Computed values

Formula  Symmetry  Case  Functional  Remark  Result  experimental value
TaNb5Co4Ni2  Imm2  -  TM  -  net magnetization 0.3 μB/atom  -
Fe7Ni  No. 47  under biaxial strain of -0.75% in the (001) plane  DFT-PBEsol  -  net magnetization 2.1 μB/atom  -
Cu3SbS4  No. 38  ordered Imm2 structure  DFT-r2SCAN  doubtful: a label or description may not fit the structure that was computed  cell volume per atom 19 A^3/atom  Cu3SbS4 (I-42m): volume = 19.55 Å³/atom (diffraction)
Eu2Pt6Si  No. 12  -  PET-OMat-S (machine-learned potential)  -  formation enthalpy -0.9 eV/atom  -
C8H20Cu2I2N4S4  No. 2  external pressure of 1 GPa  DD-RSH-CAM  doubtful: the cell may not be fully relaxed  calculated band gap 4.7 eV  -
ordered CdPbS0.5Se1.5  No. 156  -  r²SCAN0  -  calculated smallest direct gap 2.855 eV  -
Au2SiSe3  Cmc21  -  PET-OMAD-S (machine-learned potential)  -  lowest zone-centre optic mode frequency (negative when imaginary) 31.88 cm⁻¹  -
GdFeGe2  Cmcm  -  DFT-PBEsol  -  N(E) within ~0.2 eV of E_F 0.959 states/eV per atom; DOS spin polarization near E_F -23.07 %; maximum local spin moment 6.972 Bohr magnetons  -
ordered Hf3Al0.5Ga0.5N  No. 38  -  DFT-r2SCAN  -  calculated band gap 0.0 eV  -
ordered Pb2NBr0.5I0.5  No. 166  -  MACE-MPA-0 (machine-learned potential)  -  cell volume per atom 26 A^3/atom  -
Na5BiO5  No. 12  keeping the Ag5BiO5 lattice  DFT-r2SCAN  -  calculated band gap 1.4 eV  -
HfTi3MoS10  No. 156  -  rev-vdW-DF2  -  crystallographic density D_x 4.296 g cm⁻³; mean distance to the closest neighbouring atom 2.445 Å; lattice parameter a 3.404 Å; c-axis lattice parameter 28.45 Å; average distance from the S site to its 3 nearest neighbors 2.446 Å  -